Simulation summary

When tetragonal Li₂BaGeO₄ (#121) is calculated with rigid-ion Morse (force field), the volume is 13 Å³/atom.
We ran DFT-r2SCAN on hexagonal Ni₃Sb (#194) (at 20 GPa) and found that its volume is 12 Å³/atom. In experiments on Ni3Sb (Pmmn) at ambient pressure, the volume is 13.02 Å³/atom (diffraction).
When TiW2O8 (P-3m1) is calculated with rev-vdW-DF2, the volume is 15 Å³/atom.
We ran DFT-PBEsol on orthorhombic Ba₃GeAlSn₂ (#44) (-1.5% uniaxial strain parallel to [100]) and found that its volume is 33 Å³/atom.
When 3R-WS₂ (#160) (+1.5% uniaxial strain parallel to [1-100]) is calculated with rev-vdW-DF2, the volume is 18 Å³/atom. When unstrained WS2 (R3m) is measured, the volume is 17.74 Å³/atom (diffraction).
We ran DFT-HSE06 on triclinic Cd₂Ga₂Sn₃ (#2) and found that its volume is 25 Å³/atom.
We ran PET-OMat-S (machine-learned potential) on hexagonal Ti₆RuTeSe (#189) and found that its volume is 17 Å³/atom.
When monoclinic C₂H₉N₁₁O₈ (#15) (at 1 GPa) is calculated with r²SCAN+D3(BJ), the volume is 9 Å³/atom. In experiments on C2H9N11O8 (C2/c) at ambient pressure, the volume is 9.15 Å³/atom (85 K, diffraction).
When rhombohedral In₅Ga₂PSb₆ (#160) (under biaxial strain of -1% in the (0001) plane) is calculated with DFT-PBEsol, the volume is 31 Å³/atom.
When orthorhombic Au₃Cu (#59) (under biaxial strain of -0.8% in the (001) plane) is calculated with SevenNet-l3i5 (machine-learned potential), the volume is 17 Å³/atom. In experiments on unstrained Au3Cu (Pm-3m), the volume is 15.76 Å³/atom (diffraction).
We ran DFT-r2SCAN on monoclinic Rh₂Pt₅ (#12) (+1% uniaxial strain parallel to [100]) and found that its volume is 15 Å³/atom.
We ran r²SCAN+D3(BJ) on C2H12B2N2 (P21/c) (at 4 GPa) and found that its volume is 6 Å³/atom. Experiment gives C2H12B2N2 (P21/c) at ambient pressure a volume of 7.55 Å³/atom (100 K, diffraction).
We ran DFT-PBEsol on cubic CoNiAl₂ (#225) and found that its volume is 12 Å³/atom.
We ran DFT-PBEsol on tetragonal HfMn₂Ga₅ (#139) (FM spin arrangement) and found that its volume is 15 Å³/atom.
We ran PET-OMat-S (machine-learned potential) on trigonal PtNi₃Ge₂ (#156) and found that its volume is 13 Å³/atom.
We ran DFT-r2SCAN on Mg4Pd3In (P4/mmm) (-2.4% uniaxial strain along [001]) and found that its volume is 17 Å³/atom.
We ran DFT-PBEsol on orthorhombic Co₄PtPdNi₂ (#65) (at 10 GPa) and found that its volume is 11 Å³/atom.
When Mn2SnGe (I4mm) (+3% biaxial strain in the (001) plane) is calculated with HISS, the volume is 15 Å³/atom.
When tetragonal ScCo₂Sn (#123) (ordering with P4/mmm symmetry, 33% of pairs unlike) is calculated with DFT-r2SCAN (remark: doubtful), the volume is 15 Å³/atom. As measured, ScCo2Sn (Fm-3m) has a volume of 14.81 Å³/atom (diffraction).
When tetragonal V₂CrFe₉ (#123) is calculated with MACE-MPA-0 (machine-learned potential), the volume is 11 Å³/atom.
We ran SCAN on orthorhombic Mg₃YTe₄ (#65) (under biaxial strain of +3% in the (001) plane) and found that its volume is 29 Å³/atom.
When monoclinic Mg₃Al₂P₄ (#15) (at 6 GPa) is calculated with DFT-r2SCAN, the volume is 18 Å³/atom.
We ran PET-OMat-S (machine-learned potential) on CoPt2Ni5 (I4/mmm) (+1.5% uniaxial strain along [001]) and found that its volume is 12 Å³/atom.
When rhombohedral RaVF₆ (#166) is calculated with DFT-PBEsol, the volume is 15 Å³/atom.
When trigonal Ca₃Ag₂Sn₂As₄ (#164) (under biaxial strain of +1% in the (0001) plane) is calculated with r²SCAN+rVV10, the volume is 26 Å³/atom.
When C2H18CdN2O12S2 (P-1) (+0.8% biaxial strain in the (001) plane) is calculated with rVV10, the volume is 9 Å³/atom. Experiment gives unstrained C2H18CdN2O12S2 (P-1) a volume of 9.09 Å³/atom (293 K, diffraction).
We ran DFT-r2SCAN on FeCo2Ga (P4/mmm) and found that its volume is 11 Å³/atom. In experiments on FeCo2Ga (Fm-3m), the volume is 11.80 Å³/atom (diffraction).
When rhombohedral SiNH₆F (#160) (at 0.5 GPa) is calculated with r²SCAN+D3(BJ), the volume is 9 Å³/atom.
We ran DFT-PBEsol on orthorhombic VNi₅ (#65) (-3% uniaxial strain parallel to [001]) and found that its volume is 11 Å³/atom.
We ran DFT-PBEsol on rhombohedral Mg₄Zn₃O₇ (#166) (at 8 GPa) and found that its volume is 9 Å³/atom.
When GaS (Cmcm) is calculated with DFT (LDA), the volume is 21 Å³/atom. Experiment gives GaS (P63/mmc) a volume of 21.57 Å³/atom (diffraction).
When TiNiGe half-Heusler (+0.8% uniaxial strain parallel to [111]) is calculated with SCAN, the volume is 15 Å³/atom.